Calculated properties

[SevenNet-0 (machine-learned potential)] Ta5Nb3C2N2 (space group #156), neutral C vacancy (site 2 of 2), 48-atom host supercell, chemical potentials taken from the elemental phases: defect formation energy = 1.61 eV
[PET-OMAD-S+D3(BJ) (machine-learned potential)] Al2S2Te (space group #109): bulk modulus = 29 GPa
[DFT (r2SCAN)] LaYScAlO6 (space group R3): theoretical band gap = 4.95 eV
[r²SCAN+D3(BJ)] Ta2AgF12 (space group #2): lattice constant a = 5.044 Å, lattice constant b = 5.468 Å, lattice constant c = 8.871 Å, density = 5.386 g/cm³, mean distance to the nearest neighbour = 1.919 Å, mean spacing of the layers = 8.598 Å; vs experiment: a = 9.044, b = 5.596, c = 5.198 Å (diffraction, on the paper's own axes)
[MACE-MPA-0 (machine-learned potential)] Ba4As2O (space group I4mm), (100) surface, 7.6 Å film: surface energy = 0.46 J/m2
[mTASK] SrSbO3 (space group #12): mean electron mass = 0.31 m_e
[DFT (PBEsol)] Au2AsPO8 (space group #81): energy of formation = -1.02 eV/atom
[DFT (r2SCAN)] ordered In0.75Ga0.25Sb (space group #5): lattice constant a = 18.37 Å, lattice constant b = 3.146 Å, lattice constant c = 8.209 Å
[DFT (PBEsol)] (11-20) InGa4PAs4 surface (space group #160), 8.1 Å slab: theoretical smallest direct gap = 1.264 eV
[DFT (r2SCAN)] (010) AgCu3Au4Sn4 surface (space group #12), 13.1 Å slab (remark: doubtful: the k-mesh, or the interpolation on it, may be too coarse): density of states within about 0.2 eV of the Fermi level = 0.410 states/eV per atom
[DFT (LDA)] Li2CuAsS4 (space group #121), Ni at the Li position, 1 out of 8: net spin moment of the cell = 1 μB, largest spin moment on one atom = 0.579 μB
[DFT (LDA)] (100) Co2PtSi2 surface (space group #127), 16.5 Å slab (remark: doubtful: a missing or small moment may come from starting with too little spin, or none): work function = 5.13 eV